Computed values

Q: What does hybrid DFT (HSE06) give for an As atom occupying a Se lattice site (As_Se) in ordered CdSe₀.₅Te₀.₅ (P4̄m2) (on 1 of 8 sublattice sites)?
A: The calculated widest gap near the Fermi level is 0.713 eV, the calculated gap between filled and empty levels is 0.094 eV and the largest spin moment on one atom is 0.214 μB.

Task: estimate the DFT (PBEsol) result for a neutral Si vacancy in Ge3Si3N8 (R3) (28-atom cell).
Answer: calculated widest gap near the Fermi level 1.962 eV and calculated gap between filled and empty levels 0.000 eV

Task: estimate the PBE+D3(BJ) result for an In atom occupying a Mg lattice site (In_Mg) (site 1 of 2) in ordered Mg₀.₇₅Zn₀.₂₅O (Pmmm) (16.7% In doping).
Answer: calculated widest gap near the Fermi level 1.489 eV and calculated gap between filled and empty levels 0.000 eV

Q: What does PBE+rVV10L give for a Bi atom occupying a S lattice site (Bi_S) in WMoS₂Se₂ (P6̄m2) (on 1 of 8 sublattice sites)?
A: The calculated widest gap near the Fermi level is 0.689 eV and the calculated gap between filled and empty levels is 0.000 eV.
Experiment gives WMoS2Se2 (alloy, P63/mmc) an optical gap of 1.74 eV (nanostructure, UV-Vis absorbance).

Q: What does HSE06@PBE give for CaMgO₄ (P2₁/c)?
A: The calculated widest gap near the Fermi level is 5.841 eV and the calculated gap between filled and empty levels is 5.841 eV.

Q: What does HSE06@PBE give for Ga₂AlP₃ (P3m1)?
A: The calculated widest gap near the Fermi level is 2.164 eV and the calculated gap between filled and empty levels is 2.164 eV.

Task: estimate the HSE06+D3(BJ)-ATM result for defect chalcopyrite mercury selenogallate.
Answer: calculated widest gap near the Fermi level 1.858 eV and calculated gap between filled and empty levels 1.858 eV
In experiments on HgGa2Se4 (I-4), the band gap is 1.95 eV.

Q: What does B3LYP+D3(BJ)-ATM give for a N atom occupying an O lattice site (N_O) (site 3 of 3) in ditantalum pentoxide (Cmmm) (doped with 5% nitrogen and biaxially strained by +0.8% in the (001) plane) (remark: doubtful)?
A: The calculated widest gap near the Fermi level is 2.998 eV.
In experiments on undoped Ta2O5 (phase not stated), the band gap is 4.0 eV (approximate).

Task: estimate the hybrid DFT (HSE06) result for ordered AlTe₀.₅Se₀.₅ (R3m).
Answer: calculated widest gap near the Fermi level 1.542 eV and calculated gap between filled and empty levels 1.542 eV

Q: What does vdW-DF-cx give for a Cl atom occupying a Se lattice site (Cl_Se) (site 4 of 4) in W₃MoS₄Se₄ (Cm) (12.5% Cl doping)?
A: The calculated widest gap near the Fermi level is 0.428 eV and the calculated gap between filled and empty levels is 0.000 eV.

Task: estimate the DFT (r2SCAN) result for a N atom occupying an O lattice site (N_O) (next to 2 Ge and 1 Si) in ordered Ge₀.₅Si₀.₅O₂ (Cmmm) (12.5% N-doped, -1% (001) epitaxial strain ({001} in tetragonal indexing)).
Answer: calculated widest gap near the Fermi level 1.783 eV and calculated gap between filled and empty levels 1.046 eV

Q: What does hybrid DFT (HSE06) give for boron monophosphide (P3m1)?
A: The calculated widest gap near the Fermi level is 1.068 eV and the calculated gap between filled and empty levels is 1.068 eV.
As measured, BP (zincblende, F-43m) has a band gap of 2.1 eV (300 K).

Task: estimate the hybrid DFT (HSE06) result for a neutral missing Al atom (V_Al) (site 2 of 2) in BaPbAl₄Te₈ (P422) (calculated in a cell of 28 atoms).
Answer: calculated widest gap near the Fermi level 0.886 eV, calculated gap between filled and empty levels 0.316 eV, net spin moment of the cell 1 μB and largest spin moment on one atom 0.237 μB

Task: estimate the mBJ result for yttrium oxytelluride (I4/mmm).
Answer: calculated widest gap near the Fermi level 1.774 eV and calculated gap between filled and empty levels 1.774 eV

Task: estimate the DFT (r2SCAN) result for BaTiO3 (Cmm2) (under +2.4% of biaxial strain in the (110) plane).
Answer: calculated widest gap near the Fermi level 2.140 eV and calculated gap between filled and empty levels 2.140 eV
When unstrained BaTiO3 (perovskite, P4mm) is measured, the band gap is 3.3 eV (approximate).

Q: What does PBE+D3(BJ) give for a neutral Hf self-interstitial (Hfᵢ) in 1T-hafnium(IV) sulfide (P3̄m1) (calculated in a cell of 27 atoms)?
A: The calculated widest gap near the Fermi level is 0.490 eV and the calculated gap between filled and empty levels is 0.000 eV.
In the lab, HfS2 (P-3m1) shows a band gap of 1.96 eV (n-type).